[r²SCAN] Ni2Zn3Si (Fd-3m): dν/dP of the highest-wavenumber mode = 5.0 cm-1/GPa, mode gamma of the highest-energy phonon = 1.67, smallest Gruneisen parameter of phonon modes at 50 cm-1 and above = 0.77, bulk modulus = 152 GPa
[r²SCAN+rVV10] CsTbSiS4 (P212121): dν/dP of the highest-wavenumber mode = 8.2 cm-1/GPa, mode gamma of the highest-energy phonon = 0.40, smallest Gruneisen parameter of phonon modes at 50 cm-1 and above = 0.19, bulk modulus = 28 GPa
[r²SCAN] Ti3GaC2 MAX phase: dν/dP of the highest-wavenumber mode = 3.8 cm-1/GPa, mode gamma of the highest-energy phonon = 0.97, smallest Gruneisen parameter of phonon modes at 50 cm-1 and above = 0.96, bulk modulus = 171 GPa
[r²SCAN] Sr3Ga2O6 (I4/mmm): dν/dP of the highest-wavenumber mode = 4.1 cm-1/GPa, mode gamma of the highest-energy phonon = 0.80, smallest Gruneisen parameter of phonon modes at 50 cm-1 and above = 0.66, bulk modulus = 126 GPa
[r²SCAN+U] delafossite AgFeO2 (R-3m): dν/dP of the highest-wavenumber mode = 5.3 cm-1/GPa, mode gamma of the highest-energy phonon = 1.20, smallest Gruneisen parameter of phonon modes at 50 cm-1 and above = -0.9, bulk modulus = 143 GPa
[r²SCAN+rVV10] Sn2O3 (R-3): dν/dP of the highest-wavenumber mode = 5.0 cm-1/GPa, mode gamma of the highest-energy phonon = 0.18, smallest Gruneisen parameter of phonon modes at 50 cm-1 and above = -0.2, bulk modulus = 24 GPa
[r²SCAN] SC16 GaAs (Pa-3): dν/dP of the highest-wavenumber mode = 2.9 cm-1/GPa, mode gamma of the highest-energy phonon = 0.78, smallest Gruneisen parameter of phonon modes at 50 cm-1 and above = -0.3, bulk modulus = 68 GPa [observed: GaAs (cubic, F-43m): bulk modulus = 75 GPa]
[r²SCAN+rVV10] HfSe3 (P21/m): dν/dP of the highest-wavenumber mode = -2.8 cm-1/GPa, mode gamma of the highest-energy phonon = -0.34, smallest Gruneisen parameter of phonon modes at 50 cm-1 and above = -0.36, bulk modulus = 36 GPa
[r²SCAN] Cd4OS3 (Pmn21): dν/dP of the highest-wavenumber mode = 9.4 cm-1/GPa, mode gamma of the highest-energy phonon = 1.61, smallest Gruneisen parameter of phonon modes at 50 cm-1 and above = -2.1, bulk modulus = 70 GPa
[r²SCAN] La2Rh2Ga (Cmce): dν/dP of the highest-wavenumber mode = 3.5 cm-1/GPa, mode gamma of the highest-energy phonon = 1.20, smallest Gruneisen parameter of phonon modes at 50 cm-1 and above = -0.7, bulk modulus = 81 GPa
[r²SCAN] orthorhombic Ru2Si3: dν/dP of the highest-wavenumber mode = 3.6 cm-1/GPa, mode gamma of the highest-energy phonon = 1.52, smallest Gruneisen parameter of phonon modes at 50 cm-1 and above = -2.6, bulk modulus = 216 GPa
[r²SCAN] Ca2SiB2O7 (P-421m): dν/dP of the highest-wavenumber mode = 3.1 cm-1/GPa, mode gamma of the highest-energy phonon = 0.40, smallest Gruneisen parameter of phonon modes at 50 cm-1 and above = 0.4, bulk modulus = 154 GPa
[r²SCAN+rVV10] Zn2TeSe (R3m): dν/dP of the highest-wavenumber mode = 6.0 cm-1/GPa, mode gamma of the highest-energy phonon = 1.64, smallest Gruneisen parameter of phonon modes at 50 cm-1 and above = 0.6, bulk modulus = 58 GPa
[r²SCAN] Ca2GeSiN4 (I-4): dν/dP of the highest-wavenumber mode = 5.2 cm-1/GPa, mode gamma of the highest-energy phonon = 0.75, smallest Gruneisen parameter of phonon modes at 50 cm-1 and above = -0.18, bulk modulus = 124 GPa
[r²SCAN] Cu2V2O7 (Fdd2): dν/dP of the highest-wavenumber mode = 1.9 cm-1/GPa, mode gamma of the highest-energy phonon = 0.13, smallest Gruneisen parameter of phonon modes at 50 cm-1 and above = -3.7, bulk modulus = 68 GPa [observed: Cu2V2O7 (phase not stated): bulk modulus = 64 GPa]
[r²SCAN] SrZnPF (P4/nmm): dν/dP of the highest-wavenumber mode = 4.8 cm-1/GPa, mode gamma of the highest-energy phonon = 0.92, smallest Gruneisen parameter of phonon modes at 50 cm-1 and above = 0.92, bulk modulus = 65 GPa
[r²SCAN] SrZnSbF (P4/nmm): dν/dP of the highest-wavenumber mode = 7.0 cm-1/GPa, mode gamma of the highest-energy phonon = 1.35, smallest Gruneisen parameter of phonon modes at 50 cm-1 and above = 0.9, bulk modulus = 50 GPa
[r²SCAN+rVV10] AgIn3As2Se2 (P-4m2): dν/dP of the highest-wavenumber mode = 4.5 cm-1/GPa, mode gamma of the highest-energy phonon = 1.12, smallest Gruneisen parameter of phonon modes at 50 cm-1 and above = -1.6, bulk modulus = 57 GPa
[r²SCAN] ScP3O9 (Cc): dν/dP of the highest-wavenumber mode = 3.8 cm-1/GPa, mode gamma of the highest-energy phonon = 0.13, bulk modulus = 46 GPa
[r²SCAN] PrNi2 (Fd-3m): dν/dP of the highest-wavenumber mode = 6.0 cm-1/GPa, mode gamma of the highest-energy phonon = 3.32, smallest Gruneisen parameter of phonon modes at 50 cm-1 and above = 1.0, bulk modulus = 116 GPa
[r²SCAN] NiCuSb2 (P-3m1): dν/dP of the highest-wavenumber mode = 5.8 cm-1/GPa, mode gamma of the highest-energy phonon = 2.60, smallest Gruneisen parameter of phonon modes at 50 cm-1 and above = 1.8, bulk modulus = 101 GPa
[r²SCAN] BaZnAsF (P4/nmm): dν/dP of the highest-wavenumber mode = 5.7 cm-1/GPa, mode gamma of the highest-energy phonon = 1.14, smallest Gruneisen parameter of phonon modes at 50 cm-1 and above = 0.6, bulk modulus = 55 GPa [observed: bulk modulus = 56 GPa (powder, synchrotron XRD in a diamond anvil cell to 17.5 GPa)]
[r²SCAN] AuAsO4 (C2/c): dν/dP of the highest-wavenumber mode = 3.4 cm-1/GPa, mode gamma of the highest-energy phonon = 0.08, smallest Gruneisen parameter of phonon modes at 50 cm-1 and above = -0.9, bulk modulus = 21 GPa
[r²SCAN] YScO2(O2) (Cm): dν/dP of the highest-wavenumber mode = 4.2 cm-1/GPa, mode gamma of the highest-energy phonon = 0.79, smallest Gruneisen parameter of phonon modes at 50 cm-1 and above = 0.79, bulk modulus = 171 GPa